According to HSE06, InAgTe<sub>2</sub> (P-4m2, tetragonal) has a calculated smallest direct band-gap energy E<sub>g</sub>,dir of 0.69 eV, a calculated E<sub>g</sub> (with SOC) of 0.45 eV and a calculated SOC-corrected minimum direct gap of 0.45 eV. In experiments on InAgTe2 (I-42d), the smallest direct gap is 1.12 eV (300 K, absorption) and the band gap is 0.96 eV.
At the HSE06 level, C<sub>9</sub>H<sub>13</sub>F<sub>6</sub>N<sub>2</sub>O<sub>2</sub>PRu (P1, triclinic) shows a calculated smallest direct band-gap energy E<sub>g</sub>,dir of 4.57 eV and a calculated E<sub>g</sub> (with SOC) of 4.53 eV.
At the HSE06 level, Hf<sub>2</sub>K<sub>2</sub>S<sub>5</sub> (C2/c, monoclinic) shows a calculated smallest direct band-gap energy E<sub>g</sub>,dir of 3.28 eV, a calculated E<sub>g</sub> (with SOC) of 3.05 eV and a calculated SOC-corrected minimum direct gap of 3.25 eV.
According to HSE06, SrAg2GeSe4 (I222) has a calculated smallest direct band-gap energy E<sub>g</sub>,dir of 0.77 eV, a calculated E<sub>g</sub> (with SOC) of 0.73 eV and a calculated SOC-corrected minimum direct gap of 0.77 eV.
At the HSE06 level, sanbornite (BaSi<sub>2</sub>O<sub>5</sub>) shows a calculated smallest direct band-gap energy E<sub>g</sub>,dir of 6.78 eV and a calculated E<sub>g</sub> (with SOC) of 6.59 eV.
At the HSE06 level, ZnCrB<sub>2</sub>O<sub>6</sub> (R-3, rhombohedral) shows a calculated smallest direct band-gap energy E<sub>g</sub>,dir of 2.21 eV.
According to HSE06, PtO<sub>2</sub> (R-3m, rhombohedral) has a calculated smallest direct band-gap energy E<sub>g</sub>,dir of 3.64 eV, a calculated E<sub>g</sub> (with SOC) of 3.10 eV and a calculated SOC-corrected minimum direct gap of 3.58 eV. As measured, PtO2 (P-3m1) has a band gap of 1.3 eV (film, optical).
According to HSE06, Tm<sub>4</sub>N<sub>2</sub>S<sub>3</sub> (C2/m, monoclinic) (remark: 4f levels left out) has a calculated smallest direct band-gap energy E<sub>g</sub>,dir of 2.44 eV.
At the r²SCAN+rVV10 level, Ca<sub>3</sub>Cs<sub>4</sub>Cl<sub>10</sub> (I4/mmm, tetragonal) shows a calculated smallest direct band-gap energy E<sub>g</sub>,dir of 6.06 eV.
According to HSE06, TiCuNaSeS<sub>2</sub> (Cmcm, orthorhombic) has a calculated smallest direct band-gap energy E<sub>g</sub>,dir of 0.18 eV, a calculated E<sub>g</sub> (with SOC) of 0.15 eV and a calculated SOC-corrected minimum direct gap of 0.15 eV.
According to GW (G0W0@HSE06), β-BaZn2As2 (I4/mmm) has a calculated smallest direct band-gap energy E<sub>g</sub>,dir of 1.14 eV, a renormalisation factor Z at the valence-band maximum of 0.78 and a QP weight at the CBM of 0.80.
At the HSE06 level, K₂TiO₂S (C2/c) shows a calculated smallest direct band-gap energy E<sub>g</sub>,dir of 3.88 eV and a calculated E<sub>g</sub> (with SOC) of 3.84 eV.
At the HSE06 level, HgPbS<sub>2</sub> (R-3m, rhombohedral) shows a calculated smallest direct band-gap energy E<sub>g</sub>,dir of 2.72 eV, a calculated E<sub>g</sub> (with SOC) of 1.99 eV and a calculated SOC-corrected minimum direct gap of 2.61 eV.
At the HSE06 level, H2BOF3 (P21/c) shows a calculated smallest direct band-gap energy E<sub>g</sub>,dir of 10.39 eV and a calculated E<sub>g</sub> (with SOC) of 10.39 eV.
At the HSE06 level, AlPbAg<sub>2</sub>F<sub>8</sub> (P-1, triclinic) shows a calculated smallest direct band-gap energy E<sub>g</sub>,dir of 0.80 eV and a calculated E<sub>g</sub> (with SOC) of 0.70 eV.
According to HSE06, orthorhombic GdKF<sub>4</sub> has a calculated smallest direct band-gap energy E<sub>g</sub>,dir of 9.49 eV.